[HSE06+D3] SiAsTe [Pnna]: formation enthalpy = -0.05 eV/atom
[DFT (r2SCAN)] fergusonite LaNbO₄ [C2/c]: volume per atom = 14.0 A^3/atom; vs experimental value: volume 13.85 Å³/atom (diffraction)
[DFT (r2SCAN)] Ta₅Ru₃ [Im3̄m]: formation enthalpy = -0.36 eV/atom
[DFT (r2SCAN)] (001) CoAl(BO₃)₂ surface [P2₁/c], without spin polarization: surface energy per unit area = 1.19 J m-2
[HSE06 with spin-orbit coupling] Ba₂Sn [C2/m]: Eg (HSE06+SOC) = 0.00 eV, E_inv (HSE06, negative for inverted bands) = -0.61 eV, topologically nontrivial band gap calculated with HSE06 = 0.00 eV
[perturbation theory (r2SCAN)] SnGe2Si [I-42d]: electronic contribution to the dielectric constant as entered in AMSET = 16.2
[DFT (r2SCAN)] NbMo [Pm3̄m]: volume per atom = 16.7 A^3/atom
[r2SCAN+U] TiSnO4 [Pmma]: volume per atom = 12.6 A^3/atom